When NaLa2CoO6 in No. 14 is calculated with r²SCAN, the bulk modulus is 111 GPa.

When EuGe15SiTe31 in No. 1 is calculated with HSE, the calculated bandgap is 0.75 eV.

We ran r²SCAN on a (20-1)-oriented surface of K2TaMo5Te6 in No. 6 and found that its surface energy σ is 0.19 J/m2.

We ran r²SCAN on Hf4Co7Si4 in P-43m and found that its shear elastic modulus is 83 GPa and its Young's modulus is 217 GPa.

When a (112)-oriented surface of CoAl (cobalt aluminide) in No. 74 is calculated with r²SCAN, the surface energy σ is 2.03 J/m2.

When Ti5Si4 in No. 92 is calculated with r²SCAN, the bulk modulus is 151 GPa.

We ran r²SCAN on Sr3Ag5S6 in No. 157 and found that its magnetic moment is 0.00 Bohr magnetons per atom.

When Ca9Ru2O9 in No. 139 is calculated with r²SCAN, the bulk modulus is 124 GPa.

We ran r2SCAN+rVV10 on molybdenite (molybdenum disulfide) in No. 194 and found that its interlayer sliding barrier is 2.47 meV/Å² and its sliding energy barrier (higher value if there are two interlayer gaps) is 2.47 meV/Å².

When ScHfRe3Al in P63mc is calculated with GGA-PBEsol, the magnetic moment is 0.00 Bohr magnetons per atom.

We ran r2SCAN+rVV10 on HgBe4Te5 in No. 119 and found that its bulk modulus is 57 GPa.

When Mg2Ti7O15 in No. 11 is calculated with r²SCAN, the bulk modulus is 183 GPa.

We ran r²SCAN on BaCu4O4 in No. 125 and found that its mass density is 5.68 g cm⁻³, its E_hull (compound itself excluded from the hull) is 66 meV atom⁻¹, its E_coh per atom is 4.33 eV per atom and its DOS at E_F is 0.41 per eV per atom.

We ran HSE on Cs2Ba2SrO4 in No. 160 and found that its calculated min. direct gap is 2.86 eV and its bandgap calculated with spin–orbit coupling (SOC) is 2.46 eV.

When Ca3AuN in Pm-3m is calculated with r2SCAN+rVV10, the volume is 21.9 A^3/atom. Measurements on it find a volume of 22.42 Å³/atom (diffraction).

When Pd3Cu3Zn2Al4 in P-3m1 is calculated with r²SCAN, the formation energy from the elements is -0.50 eV per atom.